| Compound | Space group | System | expt. | Method | Calculated minimum direct band gap [eV] |
|---|---|---|---|---|---|
| rhombohedral WS<sub>2</sub> | - | two-dimensional (2D) nanosheet, thickness of 5 layers | bulk WS2 (3R, R3m): smallest direct gap = 2.06 eV (77 K, A exciton transition energy, exciton binding not added) | LDA | 1.570 |
| beta-GaS | - | two-dimensional (2D) nanosheet, layer number N = 1 | bulk GaS (P63/mmc): smallest direct gap = 2.92 eV (modulated reflectance at room temperature) | r²SCAN | 3.173 |
| TiO<sub>2</sub>-II(100) slab | - | film thickness 9.1 Å | bulk TiO2 (anatase, I41/amd): smallest direct gap = 3.98 eV (experiment quoted from earlier work) | GGA-PBE | 2.404 |
| Ga6TeSe3S2 | Cm | sheet, 2 layers | - | LDA | 1.409 |